Simulation summary

formula, space group, system, method, result, lab value
cubic Pd2Si, No. 225, +0.5% biaxial strain in the (001) plane, DFT (PBEsol), "density of states within about 0.2 eV of the Fermi level 0.530 states/eV per atom; mean Fermi velocity 5.935 10⁵ m/s; energy relative to the unstrained cell -1.050 meV/atom; mean in-plane stress, positive in tension -0.946 GPa", -
rhombohedral SnSi4C5, No. 160, -, PW91, mean electron effective mass 0.39 m_e, -
trigonal InGaAl2N4, No. 156, -, MACE-MPA-0 (machine-learned potential), formation energy -0.79 eV/atom, -
orthorhombic MnOTe, No. 44, -, DFT (PBE), density of states within about 0.4 eV of the Fermi level 0.414 states/eV per atom; largest spin moment on one atom 2.810 μB, -
cubic Co3Fe, No. 221, -, TPSS, calculated band gap 0.00 eV, -
trigonal CuAlTe2, No. 156, -1% biaxial strain in the (0001) plane, DFT (PBE), "energy relative to the unstrained cell 1.454 meV/atom; mean in-plane stress, positive in tension -0.914 GPa", -
Ga4Al3N7, R3m, -, rSCAN, mean electron effective mass 0.24 m_e, -
2H epsilon-GaSe, -, -, PBE+D3(BJ), formation energy -0.56 eV/atom, formation enthalpy -159 kJ/mol (298 K)